| Formula | Symmetry | System | Method | Remark | Result | experiment |
|---|---|---|---|---|---|---|
| Ba2LaNbO6 | C2/m, No. 12 | - | DD-r2SCANH | - | theoretical largest gap near EF 5.453 eV; theoretical energy separation between the highest filled and lowest empty states 5.453 eV | - |
| CsKPdH2 | I4mm, No. 107 | neutral K_Cs, supercell of 25 atoms | r2SCAN50 | - | theoretical largest gap near EF 3.763 eV; theoretical energy separation between the highest filled and lowest empty states 3.763 eV | - |
| LaPO4 | P21/c | neutral La vacancy, 24-atom cell | hybrid DFT (HSE06) | - | theoretical largest gap near EF 5.414 eV; theoretical energy separation between the highest filled and lowest empty states 0.860 eV; total magnetic moment per cell 3 Bohr magnetons; maximum spin magnetic moment on a single atom 0.546 Bohr magnetons | undoped LaPO4 (P21/c): optical gap 8.0 eV (host exciton creation energy near 10 K) |
| K2SrZn2S4 | C2/m, No. 12 | neutral V_K, supercell of 27 atoms | hybrid DFT (HSE06) | doubtful: the run may have ended in a false, metastable or unconverged electronic or spin state | theoretical largest gap near EF 3.326 eV; total magnetic moment per cell 0.000 Bohr magnetons; maximum spin magnetic moment on a single atom 0.053 Bohr magnetons | - |
| Al3As2Sb | Pmn2_1, No. 31 | Si_Al (next to 4 As), 1-in-12 replacement | hybrid DFT (HSE06) | - | theoretical largest gap near EF 0.810 eV; theoretical energy separation between the highest filled and lowest empty states 0.000 eV | - |
| H6CdI2C2N2O2 | P-1, No. 2 | Si_C, 1-in-4 replacement | rMS-RPBEl | - | theoretical largest gap near EF 3.544 eV; theoretical energy separation between the highest filled and lowest empty states 3.544 eV | - |
| vysotskite (palladium monosulfide) | P4_2/m, No. 84 | - | hybrid DFT (HSE06) | - | theoretical largest gap near EF 0.860 eV; theoretical energy separation between the highest filled and lowest empty states 0.860 eV | band gap 1.6 eV (approximate, n-type) |
| Cu2ZnSiSe3Te | Cm, No. 8 | neutral Cu_Te, supercell of 32 atoms | hybrid DFT (HSE06) | doubtful: the run may have ended in a false, metastable or unconverged electronic or spin state | theoretical largest gap near EF 0.305 eV; theoretical energy separation between the highest filled and lowest empty states 0.000 eV; total magnetic moment per cell 0.000 Bohr magnetons; maximum spin magnetic moment on a single atom 0.000 Bohr magnetons | - |
| magnesium metaniobate | P2_1/c, No. 14 | neutral V_O (site 3 of 3), supercell of 36 atoms | hybrid DFT (HSE06) | - | theoretical largest gap near EF 3.854 eV; theoretical energy separation between the highest filled and lowest empty states 0.000 eV | undoped MgNb2O6 (Pbcn): optical gap 4.2 eV (single crystal, 15 K, optical absorption edge) |
| FrPbCO3F | P-6m2, No. 187 | neutral V_Fr, supercell of 28 atoms | DD-RSH-CAM | doubtful: the k-mesh, or the interpolation on it, may be too coarse | theoretical largest gap near EF 5.409 eV | - |
| ordered Mg0.4Cd0.6S | Imm2, No. 44 | neutral Cd_Mg, supercell of 30 atoms | HISS | - | theoretical largest gap near EF 3.140 eV; theoretical energy separation between the highest filled and lowest empty states 3.140 eV | - |
| O1-nickel(IV) oxide | P-3m1, No. 164 | Pt_Ni, 1-in-9 replacement | B3PW91 | - | theoretical largest gap near EF 2.486 eV; theoretical energy separation between the highest filled and lowest empty states 2.486 eV | - |
| Pb8SSe6Te | Cmmm, No. 65 | - | DD-r2SCANH | - | theoretical largest gap near EF 0.827 eV; theoretical energy separation between the highest filled and lowest empty states 0.827 eV | - |
| ordered Zr0.5Ti0.5S2 | - | Nb_Zr in a sheet, 1-in-6 replacement | TASK | - | theoretical largest gap near EF 0.957 eV; theoretical energy separation between the highest filled and lowest empty states 0.000 eV | - |
| 3R-gallium monoselenide | - | Ir_Se (site 1 of 2), 1-in-14 replacement | hybrid DFT (HSE06) | - | theoretical largest gap near EF 1.495 eV; theoretical energy separation between the highest filled and lowest empty states 0.000 eV | undoped GaSe (R3m): band gap 2.1 eV (Photoluminescence) |
| PbSnSeTe | R-3m, No. 166 | - | N12-SX | - | theoretical largest gap near EF 0.545 eV; theoretical energy separation between the highest filled and lowest empty states 0.545 eV | - |